Q: What does Boltzmann equation in the hybrid HSE06 give for ZnBeO2 (I-42d, no. 122)?
A: The proportion of lattice thermal conductivity due to interband phonon tunnelling at room temperature (Boltzmann transport, HSE06) is 1.00 %, the highest-to-lowest directional ratio of lattice thermal conductivity κ_l at room temperature obtained by solving the BTE with HSE06 is 1.16, the HSE06 Boltzmann-transport lattice thermal conductivity κ_l along the poorest-conducting direction at room temperature is 23.82 W/(m K), the mode-averaged relative phonon linewidth ⟨Γ/ω⟩ (HSE06 + BTE, 300 K) is 0.90 % and the average lattice thermal conductivity at room temperature (HSE06) is 26.3 W/(m K).

Q: What does Boltzmann equation in the hybrid HSE06 give for HgCdSeS (R3m, no. 160)?
A: The proportion of lattice thermal conductivity due to interband phonon tunnelling at room temperature (Boltzmann transport, HSE06) is 2.68 %, the highest-to-lowest directional ratio of lattice thermal conductivity κ_l at room temperature obtained by solving the BTE with HSE06 is 1.33, the HSE06 Boltzmann-transport lattice thermal conductivity κ_l along the poorest-conducting direction at room temperature is 1.86 W/(m K), the mode-averaged relative phonon linewidth ⟨Γ/ω⟩ (HSE06 + BTE, 300 K) is 3.06 % and the average lattice thermal conductivity at room temperature (HSE06) is 2.27 W/(m K).

In experiments on CaSnO3 (Pnma), the thermal conductivity is 0.0333 W/(cm K), or 3.33 W/(m K) (ceramic, 338.6 K, sample density 5.08 g/cm3, water absorption 0.57%, longitudinal heat flow).
Q: What does Boltzmann equation in the hybrid HSE06 give for CaSnO3 (calcium stannate) (R-3, no. 148)?
A: The proportion of lattice thermal conductivity due to interband phonon tunnelling at room temperature (Boltzmann transport, HSE06) is 2.40 %, the highest-to-lowest directional ratio of lattice thermal conductivity κ_l at room temperature obtained by solving the BTE with HSE06 is 1.46, the HSE06 Boltzmann-transport lattice thermal conductivity κ_l along the poorest-conducting direction at room temperature is 9.13 W/(m K), the mode-averaged relative phonon linewidth ⟨Γ/ω⟩ (HSE06 + BTE, 300 K) is 1.49 % and the average lattice thermal conductivity at room temperature (HSE06) is 11.9 W/(m K).

Task: estimate the Boltzmann equation in the hybrid HSE06 result for B20 osmium monosilicide.
Answer: proportion of lattice thermal conductivity due to interband phonon tunnelling at room temperature (Boltzmann transport, HSE06) 0.32 %, highest-to-lowest directional ratio of lattice thermal conductivity κ_l at room temperature obtained by solving the BTE with HSE06 1.00, HSE06 Boltzmann-transport lattice thermal conductivity κ_l along the poorest-conducting direction at room temperature 21.24 W/(m K), HSE06 average phonon linewidth-to-frequency ratio at room temperature 0.5 % and mean phonon thermal conductivity at room temperature from Boltzmann transport with the HSE06 hybrid functional 21.24 W/(m K)

Experimentally, Nb2O5 (amorphous) has a thermal conductivity of 1.1 W/(m K) (film, 298 K, after heating to 500 C, picosecond thermoreflectance).
Q: What does Boltzmann equation in the hybrid HSE06 give for Nb2O5 (niobium pentoxide) (C2, no. 5) (remark: relaxed again into space group C2/m, with a volume 57% larger than its try's)?
A: The proportion of lattice thermal conductivity due to interband phonon tunnelling at room temperature (Boltzmann transport, HSE06) is 15.61 %, the highest-to-lowest directional ratio of lattice thermal conductivity κ_l at room temperature obtained by solving the BTE with HSE06 is 2.42, the HSE06 Boltzmann-transport lattice thermal conductivity κ_l along the poorest-conducting direction at room temperature is 1.78 W/(m K), the mode-averaged relative phonon linewidth ⟨Γ/ω⟩ (HSE06 + BTE, 300 K) is 6.95 %, the mean phonon thermal conductivity at room temperature from Boltzmann transport with the HSE06 hybrid functional is 3.43 W/(m K) and the orientation-averaged phonon thermal conductivity at room temperature for a crystallite size of 20 nm, calculated with the HSE06 hybrid functional is 2.37 W/(m K).

Q: What does Boltzmann equation in the hybrid HSE06 give for Be2Ge2AsP3 (C2, no. 5)?
A: The proportion of lattice thermal conductivity due to interband phonon tunnelling at room temperature (Boltzmann transport, HSE06) is 0.08 %, the highest-to-lowest directional ratio of lattice thermal conductivity κ_l at room temperature obtained by solving the BTE with HSE06 is 1.11, the HSE06 Boltzmann-transport lattice thermal conductivity κ_l along the poorest-conducting direction at room temperature is 53.24 W/(m K), the mode-averaged relative phonon linewidth ⟨Γ/ω⟩ (HSE06 + BTE, 300 K) is 0.25 % and the average lattice thermal conductivity at room temperature (HSE06) is 55.72 W/(m K).

Q: What does Boltzmann equation in the hybrid HSE06 give for KLaTe2 (R-3m)?
A: The proportion of lattice thermal conductivity due to interband phonon tunnelling at room temperature (Boltzmann transport, HSE06) is 3.26 %, the highest-to-lowest directional ratio of lattice thermal conductivity κ_l at room temperature obtained by solving the BTE with HSE06 is 2.36, the HSE06 Boltzmann-transport lattice thermal conductivity κ_l along the poorest-conducting direction at room temperature is 1.21 W/(m K), the mode-averaged relative phonon linewidth ⟨Γ/ω⟩ (HSE06 + BTE, 300 K) is 1.77 % and the average lattice thermal conductivity at room temperature (HSE06) is 2.3 W/(m K).

Q: What does Boltzmann equation in the hybrid HSE06 give for C5A3 (pentacalcium trialuminate)?
A: The proportion of lattice thermal conductivity due to interband phonon tunnelling at room temperature (Boltzmann transport, HSE06) is 31.90 % and the HSE06 average phonon linewidth-to-frequency ratio at room temperature is 2.4 %.

Q: What does Boltzmann equation in the hybrid HSE06 give for HfF4 (hafnium tetrafluoride) (P42/m, no. 84)?
A: The proportion of lattice thermal conductivity due to interband phonon tunnelling at room temperature (Boltzmann transport, HSE06) is 11.36 %, the highest-to-lowest directional ratio of lattice thermal conductivity κ_l at room temperature obtained by solving the BTE with HSE06 is 1.65, the HSE06 Boltzmann-transport lattice thermal conductivity κ_l along the poorest-conducting direction at room temperature is 4.50 W/(m K), the mode-averaged relative phonon linewidth ⟨Γ/ω⟩ (HSE06 + BTE, 300 K) is 2.54 % and the average lattice thermal conductivity at room temperature (HSE06) is 5.47 W/(m K).

Q: What does Boltzmann equation in the hybrid HSE06 give for Sc3GaO6 (R-3)?
A: The proportion of lattice thermal conductivity due to interband phonon tunnelling at room temperature (Boltzmann transport, HSE06) is 7.00 %, the highest-to-lowest directional ratio of lattice thermal conductivity κ_l at room temperature obtained by solving the BTE with HSE06 is 1.08, the HSE06 Boltzmann-transport lattice thermal conductivity κ_l along the poorest-conducting direction at room temperature is 11.68 W/(m K), the mode-averaged relative phonon linewidth ⟨Γ/ω⟩ (HSE06 + BTE, 300 K) is 1.60 % and the average lattice thermal conductivity at room temperature (HSE06) is 12.3 W/(m K).

Q: What does Boltzmann equation in the hybrid HSE06 give for Lu2Sn2O7 (lutetium stannate) (Fd-3m, no. 227)?
A: The proportion of lattice thermal conductivity due to interband phonon tunnelling at room temperature (Boltzmann transport, HSE06) is 27.53 %, the highest-to-lowest directional ratio of lattice thermal conductivity κ_l at room temperature obtained by solving the BTE with HSE06 is 1.00, the HSE06 Boltzmann-transport lattice thermal conductivity κ_l along the poorest-conducting direction at room temperature is 2.20 W/(m K), the mode-averaged relative phonon linewidth ⟨Γ/ω⟩ (HSE06 + BTE, 300 K) is 6.68 %, the mean phonon thermal conductivity at room temperature from Boltzmann transport with the HSE06 hybrid functional is 2.20 W/(m K) and the orientation-averaged phonon thermal conductivity at room temperature for a crystallite size of 20 nm, calculated with the HSE06 hybrid functional is 1.38 W/(m K).

Task: estimate the Boltzmann equation in the hybrid HSE06 result for RbErZnSe3 (Cmcm, no. 63).
Answer: proportion of lattice thermal conductivity due to interband phonon tunnelling at room temperature (Boltzmann transport, HSE06) 8.67 %, HSE06 anisotropy ratio (max/min) of the lattice thermal conductivity at room temperature 5.28, κ_L along the lowest-κ_L direction (HSE06, 300 K) 0.35 W/(m K), HSE06 average phonon linewidth-to-frequency ratio at room temperature 3.2 % and mean phonon thermal conductivity at room temperature from Boltzmann transport with the HSE06 hybrid functional 1.09 W/(m K)

Q: What does Boltzmann equation in the hybrid HSE06 give for PbTi3O7 (P21/m, no. 11)?
A: The proportion of lattice thermal conductivity due to interband phonon tunnelling at room temperature (Boltzmann transport, HSE06) is 31.55 %, the highest-to-lowest directional ratio of lattice thermal conductivity κ_l at room temperature obtained by solving the BTE with HSE06 is 2.33, the κ_L along the lowest-κ_L direction (HSE06, 300 K) is 1.66 W/(m K), the mode-averaged relative phonon linewidth ⟨Γ/ω⟩ (HSE06 + BTE, 300 K) is 4.38 % and the mean phonon thermal conductivity at room temperature from Boltzmann transport with the HSE06 hybrid functional is 2.60 W/(m K).

In experiments on Hf3Ni3Sb4 (I-43d), the thermal conductivity is 2.7 W/(m K) (polycrystal, 295 K, measured total thermal conductivity).
Task: estimate the Boltzmann equation in the hybrid HSE06 result for Hf3Ni3Sb4 (I-43d, no. 220).
Answer: proportion of lattice thermal conductivity due to interband phonon tunnelling at room temperature (Boltzmann transport, HSE06) 6.30 %, highest-to-lowest directional ratio of lattice thermal conductivity κ_l at room temperature obtained by solving the BTE with HSE06 1.00, HSE06 Boltzmann-transport lattice thermal conductivity κ_l along the poorest-conducting direction at room temperature 3.30 W/(m K), mode-averaged relative phonon linewidth ⟨Γ/ω⟩ (HSE06 + BTE, 300 K) 0.94 % and average lattice thermal conductivity at room temperature (HSE06) 3.3 W/(m K)

Q: What does Boltzmann equation in the hybrid HSE06 give for AgPbF6 (P-1, no. 2)?
A: The proportion of lattice thermal conductivity due to interband phonon tunnelling at room temperature (Boltzmann transport, HSE06) is 20.19 % and the HSE06 average phonon linewidth-to-frequency ratio at room temperature is 7.5 %.

Q: What does Boltzmann equation in the hybrid HSE06 give for BaGd2O4 (Pnma, no. 62)?
A: The proportion of lattice thermal conductivity due to interband phonon tunnelling at room temperature (Boltzmann transport, HSE06) is 10.31 % and the mode-averaged relative phonon linewidth ⟨Γ/ω⟩ (HSE06 + BTE, 300 K) is 2.92 %.

Task: estimate the Boltzmann equation in the hybrid HSE06 result for Y3NbO7 (C2221, no. 20).
Answer: proportion of lattice thermal conductivity due to interband phonon tunnelling at room temperature (Boltzmann transport, HSE06) 27.71 %, highest-to-lowest directional ratio of lattice thermal conductivity κ_l at room temperature obtained by solving the BTE with HSE06 1.33, HSE06 Boltzmann-transport lattice thermal conductivity κ_l along the poorest-conducting direction at room temperature 2.31 W/(m K), mode-averaged relative phonon linewidth ⟨Γ/ω⟩ (HSE06 + BTE, 300 K) 3.82 % and average lattice thermal conductivity at room temperature (HSE06) 2.6 W/(m K)

Task: estimate the Boltzmann equation in the hybrid HSE06 result for Nd2SnTe (I41/amd).
Answer: proportion of lattice thermal conductivity due to interband phonon tunnelling at room temperature (Boltzmann transport, HSE06) 2.18 % and mode-averaged relative phonon linewidth ⟨Γ/ω⟩ (HSE06 + BTE, 300 K) 0.43 %

Task: estimate the Boltzmann equation in the hybrid HSE06 result for ilmenite zinc metastannate.
Answer: proportion of lattice thermal conductivity due to interband phonon tunnelling at room temperature (Boltzmann transport, HSE06) 5.63 %, highest-to-lowest directional ratio of lattice thermal conductivity κ_l at room temperature obtained by solving the BTE with HSE06 1.45, HSE06 Boltzmann-transport lattice thermal conductivity κ_l along the poorest-conducting direction at room temperature 4.96 W/(m K), mode-averaged relative phonon linewidth ⟨Γ/ω⟩ (HSE06 + BTE, 300 K) 2.41 %, mean phonon thermal conductivity at room temperature from Boltzmann transport with the HSE06 hybrid functional 6.44 W/(m K) and orientation-averaged phonon thermal conductivity at room temperature for a crystallite size of 20 nm, calculated with the HSE06 hybrid functional 2.82 W/(m K)

Task: estimate the Boltzmann equation in the hybrid HSE06 result for Cu2CdO4 (I41/a, no. 88).
Answer: proportion of lattice thermal conductivity due to interband phonon tunnelling at room temperature (Boltzmann transport, HSE06) 5.44 %, highest-to-lowest directional ratio of lattice thermal conductivity κ_l at room temperature obtained by solving the BTE with HSE06 1.46, HSE06 Boltzmann-transport lattice thermal conductivity κ_l along the poorest-conducting direction at room temperature 6.14 W/(m K), mode-averaged relative phonon linewidth ⟨Γ/ω⟩ (HSE06 + BTE, 300 K) 1.58 % and average lattice thermal conductivity at room temperature (HSE06) 7.07 W/(m K)

Task: estimate the Boltzmann equation in the hybrid HSE06 result for AgAlO2 (Pna21).
Answer: proportion of lattice thermal conductivity due to interband phonon tunnelling at room temperature (Boltzmann transport, HSE06) 22.47 %, highest-to-lowest directional ratio of lattice thermal conductivity κ_l at room temperature obtained by solving the BTE with HSE06 1.19, HSE06 Boltzmann-transport lattice thermal conductivity κ_l along the poorest-conducting direction at room temperature 1.97 W/(m K), mode-averaged relative phonon linewidth ⟨Γ/ω⟩ (HSE06 + BTE, 300 K) 4.78 % and average lattice thermal conductivity at room temperature (HSE06) 2.2 W/(m K)

Task: estimate the Boltzmann equation in the hybrid HSE06 result for Zn3InGaO6 (R3m, no. 160).
Answer: proportion of lattice thermal conductivity due to interband phonon tunnelling at room temperature (Boltzmann transport, HSE06) 1.02 %, HSE06 anisotropy ratio (max/min) of the lattice thermal conductivity at room temperature 1.82, κ_L along the lowest-κ_L direction (HSE06, 300 K) 15.83 W/(m K), HSE06 average phonon linewidth-to-frequency ratio at room temperature 1.3 % and mean phonon thermal conductivity at room temperature from Boltzmann transport with the HSE06 hybrid functional 24.46 W/(m K)

Measurements on ZnAs (Pbca) find a thermal conductivity of 2 W/(m K) (295 K, total conductivity measured at 2-400 K).
Q: What does Boltzmann equation in the hybrid HSE06 give for ZnAs (Pbca)?
A: The proportion of lattice thermal conductivity due to interband phonon tunnelling at room temperature (Boltzmann transport, HSE06) is 6.00 %, the highest-to-lowest directional ratio of lattice thermal conductivity κ_l at room temperature obtained by solving the BTE with HSE06 is 1.21, the HSE06 Boltzmann-transport lattice thermal conductivity κ_l along the poorest-conducting direction at room temperature is 2.86 W/(m K), the mode-averaged relative phonon linewidth ⟨Γ/ω⟩ (HSE06 + BTE, 300 K) is 3.60 % and the average lattice thermal conductivity at room temperature (HSE06) is 3.2 W/(m K).

Task: estimate the Boltzmann equation in the hybrid HSE06 result for MgBe2P2 (P-3m1).
Answer: proportion of lattice thermal conductivity due to interband phonon tunnelling at room temperature (Boltzmann transport, HSE06) 1.32 %, highest-to-lowest directional ratio of lattice thermal conductivity κ_l at room temperature obtained by solving the BTE with HSE06 1.42, HSE06 Boltzmann-transport lattice thermal conductivity κ_l along the poorest-conducting direction at room temperature 10.95 W/(m K), mode-averaged relative phonon linewidth ⟨Γ/ω⟩ (HSE06 + BTE, 300 K) 1.06 % and average lattice thermal conductivity at room temperature (HSE06) 14.0 W/(m K)

Task: estimate the Boltzmann equation in the hybrid HSE06 result for CaZrV2O8 (I-4m2).
Answer: proportion of lattice thermal conductivity due to interband phonon tunnelling at room temperature (Boltzmann transport, HSE06) 11.62 %, highest-to-lowest directional ratio of lattice thermal conductivity κ_l at room temperature obtained by solving the BTE with HSE06 1.39, HSE06 Boltzmann-transport lattice thermal conductivity κ_l along the poorest-conducting direction at room temperature 4.65 W/(m K), HSE06 average phonon linewidth-to-frequency ratio at room temperature 2.7 % and mean phonon thermal conductivity at room temperature from Boltzmann transport with the HSE06 hybrid functional 5.25 W/(m K)

Task: estimate the Boltzmann equation in the hybrid HSE06 result for ordered ZnSe0.75S0.25 (P-43m, no. 215).
Answer: proportion of lattice thermal conductivity due to interband phonon tunnelling at room temperature (Boltzmann transport, HSE06) 1.88 %, highest-to-lowest directional ratio of lattice thermal conductivity κ_l at room temperature obtained by solving the BTE with HSE06 1.00, HSE06 Boltzmann-transport lattice thermal conductivity κ_l along the poorest-conducting direction at room temperature 16.06 W/(m K), mode-averaged relative phonon linewidth ⟨Γ/ω⟩ (HSE06 + BTE, 300 K) 1.25 %, mean phonon thermal conductivity at room temperature from Boltzmann transport with the HSE06 hybrid functional 16.06 W/(m K) and orientation-averaged phonon thermal conductivity at room temperature for a crystallite size of 20 nm, calculated with the HSE06 hybrid functional 3.31 W/(m K)

Q: What does Boltzmann equation in the hybrid HSE06 give for orthorhombic magnesium germanium nitride (Pna21, no. 33)?
A: The proportion of lattice thermal conductivity due to interband phonon tunnelling at room temperature (Boltzmann transport, HSE06) is 0.43 %, the highest-to-lowest directional ratio of lattice thermal conductivity κ_l at room temperature obtained by solving the BTE with HSE06 is 1.08, the HSE06 Boltzmann-transport lattice thermal conductivity κ_l along the poorest-conducting direction at room temperature is 64.18 W/(m K), the mode-averaged relative phonon linewidth ⟨Γ/ω⟩ (HSE06 + BTE, 300 K) is 0.41 %, the mean phonon thermal conductivity at room temperature from Boltzmann transport with the HSE06 hybrid functional is 67.00 W/(m K) and the orientation-averaged phonon thermal conductivity at room temperature for a crystallite size of 20 nm, calculated with the HSE06 hybrid functional is 10.27 W/(m K).

Task: estimate the Boltzmann equation in the hybrid HSE06 result for CuZnGaSe3 (Cm, no. 8).
Answer: proportion of lattice thermal conductivity due to interband phonon tunnelling at room temperature (Boltzmann transport, HSE06) 1.49 %, highest-to-lowest directional ratio of lattice thermal conductivity κ_l at room temperature obtained by solving the BTE with HSE06 1.21, HSE06 Boltzmann-transport lattice thermal conductivity κ_l along the poorest-conducting direction at room temperature 6.29 W/(m K), mode-averaged relative phonon linewidth ⟨Γ/ω⟩ (HSE06 + BTE, 300 K) 1.95 % and average lattice thermal conductivity at room temperature (HSE06) 6.95 W/(m K)

Q: What does Boltzmann equation in the hybrid HSE06 give for Ca5Sb2Te2 (Cmce)?
A: The proportion of lattice thermal conductivity due to interband phonon tunnelling at room temperature (Boltzmann transport, HSE06) is 22.45 %, the HSE06 anisotropy ratio (max/min) of the lattice thermal conductivity at room temperature is 1.18, the κ_L along the lowest-κ_L direction (HSE06, 300 K) is 0.79 W/(m K), the HSE06 average phonon linewidth-to-frequency ratio at room temperature is 3.8 % and the mean phonon thermal conductivity at room temperature from Boltzmann transport with the HSE06 hybrid functional is 0.88 W/(m K).

Task: estimate the Boltzmann equation in the hybrid HSE06 result for Mg2ZnO3 (P-3m1).
Answer: proportion of lattice thermal conductivity due to interband phonon tunnelling at room temperature (Boltzmann transport, HSE06) 4.00 %, highest-to-lowest directional ratio of lattice thermal conductivity κ_l at room temperature obtained by solving the BTE with HSE06 1.57, HSE06 Boltzmann-transport lattice thermal conductivity κ_l along the poorest-conducting direction at room temperature 8.75 W/(m K), mode-averaged relative phonon linewidth ⟨Γ/ω⟩ (HSE06 + BTE, 300 K) 2.00 % and average lattice thermal conductivity at room temperature (HSE06) 12.08 W/(m K)

Task: estimate the Boltzmann equation in the hybrid HSE06 result for SrCrF4 (I4/mcm).
Answer: proportion of lattice thermal conductivity due to interband phonon tunnelling at room temperature (Boltzmann transport, HSE06) 9.29 % and mode-averaged relative phonon linewidth ⟨Γ/ω⟩ (HSE06 + BTE, 300 K) 3.41 %

Q: What does Boltzmann equation in the hybrid HSE06 give for ordered Mg0.75Zn0.25S (P-43m, no. 215)?
A: The proportion of lattice thermal conductivity due to interband phonon tunnelling at room temperature (Boltzmann transport, HSE06) is 1.52 %, the highest-to-lowest directional ratio of lattice thermal conductivity κ_l at room temperature obtained by solving the BTE with HSE06 is 1.00, the κ_L along the lowest-κ_L direction (HSE06, 300 K) is 17.8 W/(m K), the mode-averaged relative phonon linewidth ⟨Γ/ω⟩ (HSE06 + BTE, 300 K) is 0.77 % and the mean phonon thermal conductivity at room temperature from Boltzmann transport with the HSE06 hybrid functional is 17.81 W/(m K).